Simulation summary

formula	symmetry	system	lab value	theory	mean atomic volume [A^3/atom]
Y3ZnN	Pmmm	-	-	PBEsol	21
WRu3Al2	P4/mmm	-	-	HSE12s	14
AgNCO	P2_1/m	-	volume 14.89 Å³/atom (diffraction)	HSE06+D3(BJ)	15
ordered In0.6Ga0.4As0.8Sb0.2	R3m	(0001) plane strained biaxially by -1%	-	MACE-MPA-0 (machine-learned potential)	28
tetragonal iron disilicide	-	-2% [001] uniaxial strain	unstrained FeSi2 (P4/mmm): volume 12.88 Å³/atom (diffraction)	LAK	12
Mo9W2Nb	Immm	(010) plane strained biaxially by +1.5%	-	HSE06	16
MgCd3Zn2Se6	P1	-	-	PBEsol	26
ZrSi2C3	Imm2	+1.5% [010] uniaxial strain	-	PET-OMAD-S (machine-learned potential)	12
Ga3P2As	Pmn21	-	-	GFN1-xTB (tight binding)	23
Y5Co4Cu	P4/mmm	-	-	HSE06	21
VAg3Te4	P-43m	-	-	LDA	29
B20 AlPd	-	(001) plane strained biaxially by +2%	-	r2SCAN	15
InMgPt	F-43m	-	-	r2SCAN+SOC	21
MoReSi	P-62m	-	-	PET-OMAD-S (machine-learned potential)	14
tin disulfide	Pnnm	-	-	PET-OMat-S (machine-learned potential)	27
ScAg4	I4/m	-	volume 17.58 Å³/atom (diffraction)	r2SCAN	18
Zn2TaSb	I-4m2	-	-	OFR2	17
GaAg2Ca	R-3m	-	-	HSE06	22
CuAu2Ta	P4mm	-	-	r2SCAN	16
SnInSb	F-43m	-	-	PBEsol+D3	29
Al5GaPAs5	P3m1	(0001) plane strained biaxially by -1.2%	-	r2SCAN	22
Si2S3O	C2	-	-	PET-OMAD-S (machine-learned potential)	20
lead hafnate	R-3	-	PbHfO3 (Pbam): volume 14.12 Å³/atom (diffraction)	PBEsol	16
ScY2AgC	P4/mmm	-	-	r2SCAN	22
Pt4Zn3Nb	I4/mmm	-	-	HSE06	15
Ca2SrS3	P-3m1	-	-	PET-OMAD-S (machine-learned potential)	24
Sn2GeSi5	P3m1	+0.8% biaxial strain in the (0001) plane	-	OFR2	24
Mo2V3	Fmmm	-	-	r2SCAN-L	14
Ta5Ni	P2/m	-	-	HSE06	17
Cr3N2	R-3m	-1.6% [1-100] uniaxial strain	-	r2SCAN+rVV10	9
Hf2InC	R3m	-	-	PBEsol	17
SrGe2S3	P-3m1	-	-	LDA	21